Computed values

HfMnN2 [P3m1] was studied in r2SCAN+rVV10, where its net magnetic moment equals 0.00 μB per atom.
MnSO5H [C2/c] was studied in PBE+U, where its formation energy equals -1.70 eV per atom.
Within r2SCAN+rVV10, SnPaSb [P4/nmm] is found to have a volume of 26.8 Å³ per atom.
Ruddlesden-Popper barium orthoplumbate was studied in DFT-r2SCAN, where its net magnetic moment equals 0.00 μB per atom.
Within DFT-r2SCAN, quaternary Heusler GaCoFeMn [F-43m] (remark: the magnetic order is undecided) is found to have a largest atomic moment of 3.17 μB, a magnetisation of 0.00 T, a size of the spin polarisation at Fermi level of 0.0 % and a lead of parallel spins over the best other order of -53 meV per magnetic atom. Measurements on it find a saturation moment per atom of 0.8 μB (5 K, SQUID magnetometry).
Sr3MgNb2O9 [P-3m1] was studied in Slack's formula on r2SCAN's elastic constants, where its lattice thermal conductivity at 300 K by Slack's formula equals 14.8 W/(m K).
Pt2LaSi [Cmcm] (compare: mixture) was studied in BEEF-vdW, where its formation energy in BEEF-vdW equals -1.122 eV per atom, its spread of the formation energy over BEEF-vdW's ensemble equals 0.088 eV per atom, its spread of the energy above the mixture of its competing phases equals 7 meV per atom and its share of the ensemble in which it lies below the mixture of its competing phases equals 100 %.
Cu3YP2 [P-3m1] was studied in DFT-r2SCAN, where its formation energy equals -0.65 eV per atom.
Within r2SCAN+U, MoMg2O5 [I4_1/amd] (spin polarization neglected) is found to have a density of 3.53 g/cm³.
La2Ba3Sb2Se3 [R3m] was studied in DFT-HSE06, where its formation energy equals -1.91 eV per atom.
Within r2SCAN with independent particles and HSE06's gap, at 589 nm, lithium tungstate (Li2WO4) [Fd-3m] (gap: HSE06, wavelength: 589, thickness: 500) is found to have a refractive index at 589 nm, if that lies below the direct gap of 1.96 and a birefringence at 589 nm, if that lies below the direct gap of 0.000.
AgCs2H [R-3m] was studied in r2SCAN+rVV10, where its density equals 3.91 g/cm³, its energy above competing phases equals 141 meV/atom and its cohesive energy equals 1.77 eV/atom.
Within DD-r2SCANH with spin-orbit coupling, trirubidium heptaphosphide (Rb3P7) [P4_1] is found to have an excess of the least direct gap over the band gap by DD-r2SCANH of 0.06 eV.
Within DFT-PBEsol, Nb3CN2 [P6_3/mcm] (compare: mixture) is found to have a volume in PBEsol of 10.59 Å³ per atom and a formation energy in PBEsol of -1.081 eV per atom.
Within r2SCAN+U, CrCsO2 [Pna2_1] is found to have a net magnetic moment of 0.75 μB per atom.
Within DFT-r2SCAN, Mn2UB2 [I4/mmm] is found to have a density of 10.00 g/cm³, an energy above competing phases of 151 meV/atom, a cohesive energy of 5.11 eV/atom and a states at Fermi level of 0.87 per eV per atom.
PaCa2Si6 [P-3m1] was studied in linear response in PBEsol, where its electron-phonon coupling λ equals 0.33.
K3CrS4 [Fmm2] was studied in r2SCAN+rVV10, where its net magnetic moment equals 0.12 μB per atom.
PbPt5Ru4 [Cmmm] was studied in DFT-PBE, where its bulk modulus equals 215 GPa.
MnBa2F6 [I4/mmm] was studied in DFT-HSE06, where its theoretical band gap equals 5.04 eV.
Cr2MgSiO6 [P-1] was studied in r2SCAN+U, where its formation energy equals -2.66 eV per atom.
Within r2SCAN+rVV10, Sb2C6AsF9 [Pm] is found to have a volume of 13.8 Å³ per atom.
KTi4O8 [I4/m] was studied in DFT-PBE, where its volume equals 12.0 Å³ per atom.
AlHgF5 [Immm] was studied in DFT-r2SCAN, where its formation energy equals -2.86 eV per atom.
PdIr2OsTa4 [P4/mmm] was studied in DFT-r2SCAN, where its volume equals 15.9 Å³ per atom.
Within r2SCAN+rVV10, CoKCl3 [Pm-3m] is found to have a volume of 22.6 Å³ per atom.
monoclinic double perovskite TaLuSr2O6 was studied in DFT-HSE06, where its volume equals 13.8 Å³ per atom.
MnNa6N3 [P6_3/mcm] was studied in DFT-r2SCAN, where its volume equals 21.1 Å³ per atom.
Within r2SCAN+D4, N2S3Br [P-1] is found to have a formation energy of 0.35 eV per atom.
ScVO4 [P2/c] was studied in DFT-r2SCAN, where its formation energy equals -3.08 eV per atom.
Mn3RaO6 [Cmcm] was studied in DFT-r2SCAN, where its largest atomic moment equals 3.18 μB, its magnetisation equals 0.00 T and its lead of parallel spins over the best other order equals -64 meV per magnetic atom.
Be3BC [R-3m] was studied in r2SCAN+rVV10, where its volume equals 6.8 Å³ per atom.